Simulation summary

1. Be3MgS3Se (space group Pmm2), lattice fixed to that of CdBe3S3Se: DFT-LDA calculated smallest direct gap 2.631 eV
2. IrCo2Mn3Si6 (space group C2/m): hybrid DFT (HSE06) density of states within about 0.4 eV of the Fermi level 0.139 states/eV per atom, shear modulus (Hill average) 85.39 GPa, Young's modulus (Hill average) 231.0 GPa, Poisson's ratio (Hill average) 0.352, longitudinal speed of sound in a polycrystal 6.725 km/s, transverse speed of sound in a polycrystal 3.211 km/s
3. Au2ClF3 (space group P-1): PBEsol+D3 (remark: doubtful) mean electron mass 0.99 electron masses
4. Ni7Co (space group Fm-3m), under biaxial strain of -1.5% in the (001) plane: AM05 net moment 0.75 μB per atom
5. Sn2Cu4Sr (space group I4/mcm), +2.4% biaxial strain in (001), no Poisson relaxation: hybrid DFT (HSE06) (remark: doubtful) energy relative to the unstrained cell 10.73 meV/atom
6. MnGa6 (space group Cmcm): DFT (PBEsol) (remark: doubtful) density 7.338 g/cm³, lattice constant b 6.464 Å
7. Al2Pt3Cu3Ni2 (space group Pm), lattice fixed to that of Ni2Cu3Ag3Al2: TM net moment 0.14 μB per atom
8. C11H24Cl6Al2Te2 (space group P-1): DD-RSH-CAM calculated smallest direct gap 7.058 eV
9. SrCu6As2 (space group P4/mmm): DFT (PBEsol) volume 15.6 Å³ per atom
10. thortveitite-type Sc2Ge2O7, at p = 6 GPa: HSE06+BSE binding energy of the lowest direct exciton 0.961 eV, energy of the lowest bright exciton 5.705 eV, onset of strong absorption (10 per μm) 5.755 eV, reflectance at 589 nm 11.06 %, refractive index at 589 nm 1.996 [experiment: Sc2Ge2O7 (C2/m) at ambient pressure: refractive index 1.847]
11. Pd5Os4 (space group I4/mmm): DFT (PBEsol) bulk modulus 278 GPa
12. PdZr3Hf3Sb2 (space group P-62m), under biaxial strain of +3% in the (0001) plane: DFT (r2SCAN) volume 22.2 Å³ per atom
13. Al2Ag2STe3 (space group P1): hybrid DFT (HSE06) calculated band gap 2.14 eV
14. urea phase I (CH4N2O), at p = 3 GPa: MACE-MPA-0+D3(BJ) (machine-learned potential) volume 8.4 Å³ per atom [experiment: CH4N2O (P-421m) at ambient pressure: volume 9.23 Å³/atom (81 K, diffraction)]
15. CoAsO4 (space group C2/m): LDA (VWN) (remark: doubtful: it includes the strain energy of another functional's geometry) energy relative to the P2/m structure -1.42 meV/atom
16. B2CS (space group I-42d): SevenNet-0 (machine-learned potential) shear modulus (Hill average) 103.3 GPa, Young's modulus (Hill average) 260.8 GPa, elastic constant C11 293.3 GPa, elastic constant C12 134.3 GPa, elastic constant C13 126.4 GPa, elastic constant C33 283.7 GPa